[r2SCAN+rVV10] MgCr2O4 [Cmcm]: compression modulus = 210 GPa; vs measured: bulk modulus 185.4 GPa (with its pressure derivative fixed at 4, by x-ray diffraction under pressure)
[AM05] KBO2 [R-3c]: average volume per atom = 14.7 A^3/atom; vs measured: volume 14.37 Å³/atom (diffraction)
[r2SCAN0] LiNO3 [R-3c]: average volume per atom = 9.3 A^3/atom
[vdW-DF3-opt2] EuCdGeSe4 [Ama2]: average volume per atom = 26.6 A^3/atom
[rVV10] α-SnSe: computed electronic band gap = 0.56 eV; vs measured: band gap 0.9 eV (approximate)
[PBE+D3] delafossite GaCuO₂ [R3̄m, No. 166]: maximum Gamma-point phonon wavenumber with the LO-TO correction = 727 cm⁻¹
[PBE] Pb2NbO2(SeO3)2Cl [P21]: average volume per atom = 17.7 A^3/atom; vs measured: volume 16.40 Å³/atom (293 K, diffraction)
[BLYP] ilmenite NiTiO3 [R-3] (remark: of the electrons alone, at long wavelengths): n = 2.82, birefringence = 0.161
[revTPSS] delafossite CuFeO2 [R-3m] (remark: in its own antiferromagnetic order): magnetization M = 0.00 Bohr magnetons per atom; vs measured: saturation moment per atom 1.25 μB (delafossite, rhombohedral, powder, in a saturating field, 8 K, pulsed-field magnetization)
[HSE06] Ir: compression modulus = 399 GPa; vs measured: bulk modulus 355 GPa
[vdW-DF-cx] Ni₃₁Si₁₂ [P321, No. 150]: magnetization M = 0.00 Bohr magnetons per atom
[PBE] IrSe₂ [Pnma, No. 62]: computed electronic band gap = 0.00 eV; vs measured: optical gap 1.0 eV (300 K, direct, approximate)
[LAK] RbBO₂ [R3̄c, No. 167]: lattice constant a = 13.158 Å, cell length c = 7.622 Å; vs measured: a = 13.21, c = 7.78 Å
[rVV10] kagome metal Bi₅Ti₃Cs: stiffness matrix element C33 = 27.3 GPa, stiffness matrix element C44 = 11.9 GPa, stiffness matrix element C66 = 23.1 GPa
[HSE06+D3] Al₂Mg₃Si₃O₁₂ [Ia3̄d, No. 230]: average volume per atom = 9.2 A^3/atom; vs measured: volume 9.40 Å³/atom (diffraction)
[r2SCAN+D4] delafossite CrCuO₂: computed electronic band gap = 1.97 eV; vs measured: band gap 3.2 eV